| Formula | Symmetry | System | measured | Functional | Remark | Result |
|---|---|---|---|---|---|---|
| Fe$_8$Nb$_3$Zn | No. 156 | - | - | HISS | not the ground state | near-Fermi-level density of states (DOS, window half-width ≈ 0.4 eV) 0.419 states/eV per atom; spin polarisation near the Fermi level 2.70 %; maximum local spin moment 3.185 μB |
| NbTa3Co7Cu | #156 | strained +3% in shear between [1-100] and [0001] | - | PBEsol | - | near-Fermi-level density of states (DOS, window half-width ≈ 0.4 eV) 1.341 states/eV per atom; spin polarisation near the Fermi level -7.70 %; maximum local spin moment 0.754 μB; E$_{strain}$ 2.359 meV per atom; shear stress σ$_s$ 2.062 GPa |
| GeSc$_2$Te | No. 156 | P3m1 configuration, 38% heteroatomic pairs | - | PBEsol | - | near-Fermi-level density of states (DOS, window half-width ≈ 0.4 eV) 0.451 states/eV per atom; energy relative to the P63/mmc ordering 125.4 meV per atom |
| CoGeHf | No. 62 | +1.5% equibiaxial strain in (010) | - | PBEsol | - | near-Fermi-level density of states (DOS, window half-width ≈ 0.4 eV) 0.695 states/eV per atom; E$_{strain}$ 5.263 meV per atom; mean biaxial stress (tension positive) 3.827 GPa |
| ZrRu6Si5 | Cmmm | - | - | mBEEF | - | near-Fermi-level density of states (DOS, window half-width ≈ 0.4 eV) 0.207 states/eV per atom |
| InB7P6As2 | P3m1 | - | - | PBEsol | - | near-Fermi-level density of states (DOS, window half-width ≈ 0.4 eV) 0.115 states/eV per atom |
| yttrium ruthenate pyrochlore | - | ε_[001] = -1.5%, uniaxial | unstrained Y2Ru2O7 (Fd-3m): ordered moment 1.36 μB (for Ru, roughly, by neutron scattering) | PBEsol | - | near-Fermi-level density of states (DOS, window half-width ≈ 0.4 eV) 0.694 states/eV per atom; spin polarisation near the Fermi level -13.55 %; maximum local spin moment 0.215 μB |
| C$_{12}$Y | No. 225 | keeping the YB$_{12}$ lattice | - | OFR2 | - | near-Fermi-level density of states (DOS, window half-width ≈ 0.4 eV) 0.350 states/eV per atom |
| Mo$_2$O$_4$Zn | No. 227 | ε = +1.5% along [110], all other strain components zero | - | PBEsol | - | near-Fermi-level density of states (DOS, window half-width ≈ 0.4 eV) 0.506 states/eV per atom; E$_{strain}$ 1.944 meV per atom; uniaxial stress (tension positive) 4.074 GPa |
| C$_6$Cr$_3$Ti$_2$W | No. 12 | - | - | TASK | - | near-Fermi-level density of states (DOS, window half-width ≈ 0.4 eV) 0.336 states/eV per atom; spin polarisation near the Fermi level 41.03 %; maximum local spin moment 2.595 μB |
| GeIr$_2$Ni$_2$Si | No. 123 | - | - | WC | - | near-Fermi-level density of states (DOS, window half-width ≈ 0.4 eV) 0.665 states/eV per atom |
| Mg2ScNi9 | R-3m | +2% biaxial strain in the (0001) plane, other dimensions held | - | PBEsol | - | near-Fermi-level density of states (DOS, window half-width ≈ 0.4 eV) 1.099 states/eV per atom; spin polarisation near the Fermi level -17.46 %; maximum local spin moment 0.232 μB; E$_{strain}$ 10.11 meV per atom; mean biaxial stress (tension positive) 6.639 GPa |
| Al$_2$CrS$_4$ | No. 2 | - | - | PBEsol | - | near-Fermi-level density of states (DOS, window half-width ≈ 0.4 eV) 0.240 states/eV per atom; maximum local spin moment 3.255 μB |
| Cu4Ge2Se3S3 | Pm | - | - | PBEsol | - | near-Fermi-level density of states (DOS, window half-width ≈ 0.4 eV) 0.605 states/eV per atom; energy per atom referenced to the Pmm2-ordered phase with 56% unlike pairs 120.6 meV per atom |
| S$_8$SnW$_2$ | No. 164 | - | - | LDA | - | near-Fermi-level density of states (DOS, window half-width ≈ 0.4 eV) 0.509 states/eV per atom |
| Co$_{10}$Mn$_8$NiPd | No. 139 | - | - | r2SCAN | - | near-Fermi-level density of states (DOS, window half-width ≈ 0.4 eV) 0.858 states/eV per atom; spin polarisation near the Fermi level 25.33 %; maximum local spin moment 3.010 μB |
| Pb4V3O10 | I4/mmm | - | - | PBEsol | - | near-Fermi-level density of states (DOS, window half-width ≈ 0.4 eV) 0.340 states/eV per atom; spin polarisation near the Fermi level 21.80 %; maximum local spin moment 0.439 μB |
| C14 Cr$_2$Ti | - | -1% equibiaxial strain in (0001) | - | optB88-vdW | - | near-Fermi-level density of states (DOS, window half-width ≈ 0.4 eV) 0.843 states/eV per atom |
| TiNbRh2Cu | Ama2 | on the lattice of TiNbCo2Cu | - | GAM | - | near-Fermi-level density of states (DOS, window half-width ≈ 0.4 eV) 0.784 states/eV per atom |
| Hf8NiCo3 | P4/mmm | +1.5% biaxial strain in the (001) plane | - | r2SCAN | - | near-Fermi-level density of states (DOS, window half-width ≈ 0.4 eV) 0.832 states/eV per atom; spin polarisation near the Fermi level -3.40 %; maximum local spin moment 1.461 μB; E$_{strain}$ 4.559 meV per atom; mean biaxial stress (tension positive) 2.558 GPa |
| Co$_3$V | No. 194 | -1.5% equibiaxial strain in (0001) | - | MS0 | - | near-Fermi-level density of states (DOS, window half-width ≈ 0.4 eV) 0.599 states/eV per atom |
| CoCu$_3$Ir$_4$Sr$_8$ | No. 160 | - | - | rVV10 | - | near-Fermi-level density of states (DOS, window half-width ≈ 0.4 eV) 0.688 states/eV per atom; spin polarisation near the Fermi level -19.54 %; maximum local spin moment 1.159 μB |
| Au$_2$Co$_2$O$_6$Te | No. 12 | - | - | optB86b-vdW+SOC | - | near-Fermi-level density of states (DOS, window half-width ≈ 0.4 eV) 0.552 states/eV per atom; maximum local spin moment 2.522 μB; magnitude of the largest atomic orbital magnetic moment 0.217 μB |
| CoSiZr | No. 62 | - | - | rVV10 | - | near-Fermi-level density of states (DOS, window half-width ≈ 0.4 eV) 0.714 states/eV per atom |